First-principles data

Crystal & Space group & Case & Theory & Remark & Result & lab value \\
\hline
InGa3Al2P2As4 & P1, no. 1 & under uniaxial strain of +1% in the [100] direction & PBEsol & - & cell volume per atom 22.8 Å³ per atom & - \\
LiCo6B4 & P-6m2, no. 187 & - & MACE-MPA-0 (machine-learned potential) & - & bulk modulus B_0 216 GPa & - \\
Zn6SSe5 & P3m1, no. 156 & - & HSEsol & - & calculated band-gap energy 2.45 eV & - \\
BaSnN3 & Pm-3m, no. 221 & P = 6 GPa & r²SCAN & - & calculated band-gap energy 0.00 eV & - \\
GeY2S4 & I-4m2 & +0.75% uniaxial strain along [001] & PBE & - & cell volume per atom 23.9 Å³ per atom & - \\
MnZnAl4Te8 & C2 & +1% biaxial strain in the (001) plane & PBEsol & - & net spin moment 0.36 Bohr magnetons per atom & - \\
gamma-MoC & P-6m2 & -1% uniaxial strain along [0001] & LDA & - & cell volume per atom 9.9 Å³ per atom & - \\
SnSSe & - & isolated sheet & HSEsol & - & calculated E_g^dir 1.263 eV & - \\
BaSrNi4O8 & Pmmn, no. 59 & - & r²SCAN & - & maximum spin magnetic moment on a single atom 0.890 μ_B & - \\
NiSi3P4 & I-42m, no. 121 & P = 6 GPa & MACE-MPA-0 (machine-learned potential) & - & cell volume per atom 16.5 Å³ per atom & NiSi3P4 (I-42m) at ambient pressure: volume 17.22 Å³/atom (diffraction) \\
CuCdMnF6 & P-31c & - & PBE+U & - & net spin moment 0.44 Bohr magnetons per atom & - \\
MnP-type NiSi & - & P = 10 GPa & PET-OMAD-S (machine-learned potential) & - & lowest zone-centre optic mode frequency (negative when imaginary) 155.0 cm-1 & - \\
ordered InP0.2As0.8 & Cm, no. 8 & - & r²SCAN & - & cell volume per atom 27.9 Å³ per atom & - \\
TbP & I4/mmm, no. 139 & - & r²SCAN & - & net spin moment 0.00 Bohr magnetons per atom & - \\
Ag3In5 & Amm2 & - & PBEsol & - & crystal density 8.799 g/cm3; average nearest-neighbor distance 2.827 Å; lattice parameter a 3.455 Å; lattice constant b 8.495 Å; mean distance between the indium site and the 12 closest atoms 3.140 Å & - \\
SrZrO3 & P4/mbm, no. 127 & - & r2SCAN+rVV10 & doubtful: it includes the strain energy of another functional's geometry & formation energy from the elements -3.69 eV atom⁻¹ & SrZrO3 (Pnma): formation enthalpy -1767.3 kJ/mol (298 K) \\
TiNbC2 & P4/mmm, no. 123 & - & SCAN & - & density of states within about 0.2 eV of the Fermi energy 0.304 states/eV per atom; mean magnitude of the group velocity on the Fermi surface 6.626 10⁵ m/s & - \\
LiInO2 & P4/mmm, no. 123 & P = 5 GPa & vdW-DF2 & - & lowest zone-centre optic mode frequency (negative when imaginary) -419.1 cm-1 & - \\
antifluorite Na2S & - & -0.8% biaxial strain parallel to (001) & PBE & - & E_strain 0.714 meV atom⁻¹; average in-plane normal stress (+ tensile, − compressive) -0.495 GPa & - \\
half-Heusler NbFeBi & - & - & HSE06 & - & calculated E_g^dir 2.106 eV & - \\
C40 CrSi2 & P6222, no. 180 & P = 4.5 GPa & rSCAN & - & calculated E_g^dir 0.781 eV & CrSi2 (P6222) at ambient pressure: smallest direct gap 0.67 eV (optical absorption) \\
VF2Cl & P4/mmm & +1.5% biaxial strain in the (110) plane & PBE & - & density of states within about 0.2 eV of the Fermi energy 0.866 states/eV per atom; mean magnitude of the group velocity on the Fermi surface 1.617 10⁵ m/s; spin polarization near the Fermi level 100 %; maximum spin magnetic moment on a single atom 1.810 μ_B; E_strain 3.548 meV atom⁻¹; average in-plane normal stress (+ tensile, − compressive) 1.842 GPa & - \\
InB2N3 & Cmcm, no. 63 & - & LDA & - & effective mass of electrons 0.43 m0 & - \\
PtCu2 & C2/m, no. 12 & - & PBEsol & - & density of states within about 0.2 eV of the Fermi energy 0.461 states/eV per atom & - \\